DFT results

Q: What does PBE give for trigonal Cu₂InScO₄ [P3̄m1] (on the lattice of Cu2InAlO4)?
A: The polycrystalline shear modulus in the Voigt-Reuss-Hill approximation is 35.53 GPa, the polycrystalline Young's modulus (Hill) is 100.4 GPa, the elastic constant C11 is 249.1 GPa, the elastic constant C12 is 119.3 GPa and the elastic constant C13 is 150.0 GPa.

Task: estimate the PET-OMat-S (machine-learned potential) result for monoclinic Fe₃PdNi₂ [C2/m].
Answer: polycrystalline shear modulus in the Voigt-Reuss-Hill approximation 61.20 GPa, polycrystalline Young's modulus (Hill) 162.5 GPa, Poisson's ratio (Voigt–Reuss–Hill average) 0.328, aggregate compressional wave velocity V_P 5.177 km s⁻¹, transverse elastic wave velocity in the polycrystal 2.620 km s⁻¹ and Θ_D (elastic) 380.4 K

Q: What does GFN1-xTB (tight binding) give for Ag?
A: The polycrystalline shear modulus in the Voigt-Reuss-Hill approximation is 22.05 GPa, the polycrystalline Young's modulus (Hill) is 62.09 GPa, the elastic constant C11 is 131.3 GPa, the elastic constant C12 is 103.7 GPa, the elastic constant C44 is 30.15 GPa and the Poisson's ratio (Voigt–Reuss–Hill average) is 0.408.
Experimentally, it has a shear modulus of 28 GPa (approximate), a Young's modulus of 75.8 GPa (fcc, average), a C11 of 123 GPa, a C12 of 93.4 GPa (fcc, 298 K), a C44 of 46.1 GPa (A1, single crystal, 298 K, adiabatic) and a Poisson's ratio of 0.37 (polycrystal, 295 K).

Q: What does MACE-MPA-0 (machine-learned potential) give for AlP [P63mc] (on the lattice of AlAs)?
A: The polycrystalline shear modulus in the Voigt-Reuss-Hill approximation is 42.48 GPa, the polycrystalline Young's modulus (Hill) is 102.9 GPa, the elastic constant C11 is 118.6 GPa, the elastic constant C12 is 32.91 GPa, the elastic constant C13 is 24.96 GPa and the elastic constant C33 is 132.5 GPa.